FePdF6 (R-3, no. 148) was studied in PBEsol, where its E_f equals -1.6 eV/atom. CsMg4PAs2 (P4/mmm, no. 123) was studied in HSE06, where its atomic volume equals 26 A^3/atom. Within r²SCAN+D3(BJ), As8Te3 (R-3m) (-4.5% biaxial strain in the (0001) plane, other dimensions held) is found to have an average nearest-neighbor distance of 2.625 Å, a minimum first-shell coordination distance d_min of Te of 2.742 Å and a longest Te–X distance (X = first-shell neighbor) of 2.889 Å. Within rev-vdW-DF2, Hf3S5Se (Cm, no. 8) (+1.5% shear strain between [010] and [100]) (remark: doubtful) is found to have an effective mass of electrons of 0.54 m0. Within r²SCAN+D4, C6H4N2O4 (P21/c) (remark: doubtful) is found to have a hole effective mass (harmonic mean over directions) of 4.870 m0. Within r²SCAN+D3(BJ), InGa5Te3Se3 (Cm, no. 8) (at 1.5 GPa) is found to have an atomic volume of 27 A^3/atom. SmFe2C2 (I4/mmm, no. 139) (-1.5% biaxial strain in the (100) plane) was studied in PBEsol, where its total magnetic moment per atom equals 1.1 Bohr magnetons per atom. NbCoNiCu (Pmmm, no. 47) was studied in r2SCAN, where its transverse elastic wave velocity in the polycrystal equals 2.371 km s⁻¹ and its Debye temperature (elastic) equals 345.2 K. Ir3Si2 (P-3m1, no. 164) (+2% biaxial strain in the (0001) plane) was studied in r2SCAN, where its out-of-plane strain ε_⊥ for the (0001) orientation equals -2.475 %. Within PBEsol+SOC, ErPdAs (F-43m, no. 216) is found to have a total magnetic moment per atom of 0.9 Bohr magnetons per atom. AuRhO2 (R-3m, no. 166) was studied in HSE06 (remark: doubtful: two programs disagree under PBEsol), where its n(193 nm) equals 1.749. When unstrained C9H5N (P-1) is measured, the volume is 11.57 Å³/atom (173 K, diffraction). Within r²SCAN+D3(BJ), C9H5N (P-1, no. 2) (+1.5% biaxial strain in the (010) plane) is found to have an atomic volume of 11 A^3/atom. Ba3La6CoRu2 (P-31m, no. 162) was studied in PBEsol, where its mean density of states in a window of roughly ±0.4 eV centred on E_F equals 0.987 states/eV per atom, its Voigt–Reuss–Hill shear modulus equals 10.12 GPa, its VRH Young's modulus equals 26.38 GPa, its c11 equals 48.97 GPa, its c12 equals 16.94 GPa and its c13 equals 12.46 GPa. As measured, C4H6N4O4 (R-3) has a volume of 9.41 Å³/atom (293 K, diffraction). C4H6N4O4 (R-3, no. 148) was studied in rVV10, where its atomic volume equals 9 A^3/atom. Ti6Fe7 (R-3m, no. 166) was studied in PBEsol, where its total magnetic moment per atom equals 0.4 Bohr magnetons per atom. Nb2Fe3Co (P63/mmc) (at 4 GPa) was studied in PBEsol, where its computed E_g equals 0.0 eV. Within TASK, La4PdAg3 (Pmm2, no. 25) (+1.5% biaxial strain in the (001) plane, other dimensions held) is found to have a mean density of states in a window of roughly ±0.2 eV centred on E_F of 0.750 states/eV per atom. Within r2SCAN, Ag2Zn2AlGaSe6 (P1) is found to have an atomic volume of 24 A^3/atom. cubic PbVO3 (Pm-3m) was studied in r2SCAN, where its mean density of states in a window of roughly ±0.2 eV centred on E_F equals 0.312 states/eV per atom, its spin polarization near E_F equals 99.83 % and its largest local spin magnetic moment μ_spin equals 0.934 μB. Ru4CoPtAl6 (P4/mmm) (+0.5% biaxial strain in the (001) plane) was studied in AM05, where its mean density of states in a window of roughly ±0.4 eV centred on E_F equals 0.623 states/eV per atom. Within optPBE-vdW, Mo2CrN (P63/mmc, no. 194) (remark: doubtful: it includes the strain energy of another functional's geometry) is found to have an E_f of 0.1 eV/atom. Within GAM, CrCo8 (I4/mmm, no. 139) is found to have an atomic volume of 12 A^3/atom. Within optB88-vdW, AlGa3AsSb3 (P3m1, no. 156) is found to have a mean density of states in a window of roughly ±0.2 eV centred on E_F of 0.034 states/eV per atom. Sc4SiGeO10 (I-4m2, no. 119) (+3% shear strain between [110] and [001]) was studied in PBEsol, where its energy relative to the unstrained structure equals 2.987 meV atom⁻¹ and its shear stress component equals 2.505 GPa. SrCu2SiS4 (P-421m, no. 113) was studied in r2SCAN, where its mean density of states in a window of roughly ±0.4 eV centred on E_F equals 0.517 states/eV per atom and its energy relative to the I-42m ordering equals 354.0 meV atom⁻¹. CTe2 (P42/mnm, no. 136) was studied in rev-vdW-DF2, where its effective mass of electrons equals 0.61 m0. Within PBEsol, La2MnCuSi4 (Amm2, no. 38) is found to have an atomic volume of 18 A^3/atom. In experiments on unstrained TeO2 (Pbca), the volume is 15.36 Å³/atom (diffraction). Within r²SCAN+D3(BJ), β-TeO2 (-0.8% uniaxial strain along [001]) is found to have an atomic volume of 15 A^3/atom. Within r2SCAN, CaLaGdCu6 (P-6m2, no. 187) is found to have a mean density of states in a window of roughly ±0.4 eV centred on E_F of 0.581 states/eV per atom, a spin polarization near E_F of 4.25 % and a largest local spin magnetic moment μ_spin of 7.234 μB. Within GFN1-xTB (tight binding), Sn3Ge2Si3 (P3m1) (at 1 GPa) is found to have an atomic volume of 26 A^3/atom. Within PBEsol, CaMn2O5 (Pmmn, no. 59) (+3% uniaxial strain along [001]) is found to have an atomic volume of 10 A^3/atom. CaMn3SiGe3O12 (R-3) (on the lattice of CaCu3SiGe3O12) was studied in PBEsol, where its total magnetic moment per atom equals 0.8 Bohr magnetons per atom.